Computed values

WSeTe [P6₃mc], two-dimensional (2D) nanosheet, 1L nanosheet
functional: rev-vdW-DF2
remark: doubtful
CBM depth below vacuum: 4.09 eV

ZrSe₂ [Pca2₁], Vac_Se× (3-fold site), 24 atoms per supercell
functional: GFN1-xTB (tight binding)
calculated maximum gap around the Fermi energy: 0.552 eV
calculated E_LUMO − E_HOMO: 0.000 eV
measured: undoped ZrSe2 (P-3m1): band gap 1.18 eV

TiVO₄ [Pc], (010) slab, slab thickness = 4.6 Å
functional: PBEsol
DOS within ~0.2 eV of E_F: 0.345 states/eV per atom
spin polarization near E_F: 99.15 %
largest on-site spin moment: 0.642 Bohr magnetons

zincblende InN, Vac_In×, 32 atoms per supercell
functional: PBE+D3(BJ)
total magnetic moment per cell: 3.074 Bohr magnetons
largest on-site spin moment: 0.592 Bohr magnetons

GeSi7 [R3]
functional: WC
DOS within ~0.4 eV of E_F: 0.144 states/eV per atom

Cd₂ZnTe₃ [P3m1], Vac_Cd× (site 2 of 2), 24 atoms per supercell
functional: PBE+D3(BJ)
total magnetic moment per cell: 0.000 Bohr magnetons
largest on-site spin moment: 0.000 Bohr magnetons

MoRuN₂ [Pnnm], (100) slab, slab thickness = 4.9 Å
functional: LDA
DOS within ~0.2 eV of E_F: 0.721 states/eV per atom

Nb₄V₂C₃N₃ [C2/m], (100) slab, slab thickness = 13.7 Å
functional: PBEsol
WF: 3.96 eV